DFT results

According to r²SCAN, Yb2In3Ga in P3m1 has an interband ε2 (0.5 eV) of 34, an interband ε2 (0.75 eV) of 27, an interband ε2 (1 eV) of 23, an interband ε2 (1.25 eV) of 26, an interband ε2 (1.5 eV) of 20 and an interband ε2 (2 eV) of 47. At the HSE06 level, Ra2YWO6 (radium yttrium tungsten oxide) in R-3m shows a calculated least direct gap of 1.29 eV. At the r2SCAN+rVV10 shifted to the HSE06 gap level, Tl2MnSnSe4 in I-42m shows a calculated onset above band gap of 0.81 eV, an onset of direct absorption at 10 per μm of 2.22 eV, a direct absorption at 589 nm of 5.8 per μm and an efficiency of an ideal solar cell 0.5 μm thick by direct absorption of 13.7 %. At the r²SCAN level, NbCuSi2 in P4/nmm shows a volume of 14 Å³ per atom. Experimentally, Pr2Ni2Cd (P4/mbm) has a volume of 21.60 Å³/atom (diffraction). According to r²SCAN, the Pr-Ni-Cd compound Pr2Ni2Cd in P4/mbm has a volume of 22 Å³ per atom. According to r2SCAN+U, RaVP2O8 in C2/m has an electron effective mass of 4.80 electron masses. At the r²SCAN level, LaCuSi3 (lanthanum copper silicide) in Cmmm shows a permittivity at 633 nm (ε1) of -2.4 and a permittivity at 633 nm (ε2) of 18. According to r2SCAN+rVV10, C4H6ClCuN10 in P2/c has a mean Bader basin volume (Cu) of 12.8 Å³, a mean Bader basin volume (C) of 7.6 Å³, a mean Bader basin volume (N) of 12.7 Å³, a mean Bader basin volume (H) of 6.4 Å³ and a mean Bader basin volume (Cl) of 32.5 Å³. According to r²SCAN, the Mo-Pd compound MoPd7 in I4/mmm has a states at the Fermi level per eV per atom of its element (Mo 4d) of 1.86 and a states at the Fermi level per eV per atom of its element (Pd 4d) of 0.53. According to r2SCAN shifted to the HSE06 gap, CuInSnS4 in Imma has a refractive index at 589 nm (along a) of 3.06, a refractive index at 589 nm (along b) of 3.10 and a refractive index at 589 nm (along c) of 3.08. At the r²SCAN level, PrMoO4Cl in P21/c shows a distance to the next valence band of 0.02 eV. According to r2SCAN + SOC, Sr2PtZrO6 (strontium platinum zirconium oxide) in Fm-3m has a valence spin splitting of 0.00 meV, a valence spin splitting coefficient α of 0.00 eV Å, a conduction spin splitting of 0.00 meV and a conduction spin splitting coefficient α of 0.00 eV Å.